First-principles data

Formula  Space group  observed  Method  Cell volume per atom [Å³/atom]
KSrPuCl<sub>6</sub> (potassium strontium plutonium chloride)  P-31c  -  r2SCAN+rVV10  33
K<sub>2</sub>CeTe<sub>3</sub>O<sub>12</sub>  R-3m  -  DFT-r2SCAN  16
La-Ni-Rh-Al compound La<sub>2</sub>Ni<sub>8</sub>RhAl  Cmmm  -  DFT-r2SCAN  15
C<sub>22</sub>H<sub>24</sub>N<sub>4</sub>O<sub>4</sub>Zn  P-1  -  r2SCAN+rVV10  10
Li<sub>2</sub>Cr<sub>3</sub>WO<sub>8</sub> (lithium chromium tungsten oxide)  Cc  -  r2SCAN+U  10
Hf-Rh-Cu compound Hf<sub>2</sub>RhCu  P4/mmm  -  DFT-r2SCAN  17
NpPt<sub>5</sub>Si (neptunium platinum silicide)  P4/mmm  -  DFT-r2SCAN  17
SrTiPt2Al  I-4m2  -  DFT-r2SCAN  20
CH<sub>6</sub>BeCl<sub>3</sub>P  Pc  -  r2SCAN+rVV10  14
Sr2NiNpS5  Cmc21  -  DFT-r2SCAN  24
C2H10Cl4N2Zn  P212121  volume = 12.64 Å³/atom (298 K, diffraction)  r2SCAN+rVV10  12
Rh-Pt-Ga compound RhPt<sub>3</sub>Ga  Cmcm  -  DFT-r2SCAN  15
Hg<sub>2</sub>SnSe<sub>4</sub> (mercury tin selenide)  I-42m  Hg2SnSe4 (I-4): volume = 27.55 Å³/atom (diffraction)  r2SCAN+rVV10  29
SrAu<sub>2</sub>P (strontium gold phosphide)  I-4m2  -  DFT-r2SCAN  23
La-Co compound La<sub>5</sub>Co  C2/m  -  DFT-r2SCAN  33
CuP2  C2/c  CuP2 (P21/c): volume = 16.14 Å³/atom (diffraction)  DFT-r2SCAN  16